DFT results

fluorite-type platinum dialuminide by EAM (force field) (remark: without LO-TO splitting) → top zone-centre optical mode 245 cm^-1
orthorhombic sodium tetrafluoroborate, under biaxial strain of +2% in the (001) plane by PBE (remark: without LO-TO splitting) → top zone-centre optical mode 1046 cm^-1
B1 lead telluride by SevenNet-l3i5 (machine-learned potential) (remark: without LO-TO splitting) → top zone-centre optical mode 44 cm^-1 [experiment: highest zone-centre phonon = 31.46 cm⁻¹ (rocksalt, 296 K, inelastic neutron scattering)]
trigonal K2PdC2 in P-3m1, using the Rb2PdC2 cell parameters by PBEsol (remark: without LO-TO splitting) → top zone-centre optical mode 1806 cm^-1 [experiment: unstrained K2PdC2 (P-3m1): highest zone-centre phonon = 1850 cm⁻¹ (powder, Raman)]
rock-salt RbF in Fm-3m by revPBE (remark: without LO-TO splitting) → top zone-centre optical mode 110 cm^-1 [experiment: highest zone-centre phonon = 156 cm⁻¹ (far-infrared reflection)]
cubic MgNiO2 in Fd-3m by MACE-MPA-0 (machine-learned potential) (remark: without LO-TO splitting) → top zone-centre optical mode 516 cm^-1
trigonal Ga3PAs2 in P3m1, under biaxial strain of -1.5% in the (0001) plane by GFN1-xTB (tight binding) (remark: without LO-TO splitting) → top zone-centre optical mode 315 cm^-1
HfSeTe, sheet, +6% biaxial strain in its plane by PET-OMat-S (machine-learned potential) (remark: without LO-TO splitting) → top zone-centre optical mode 173 cm^-1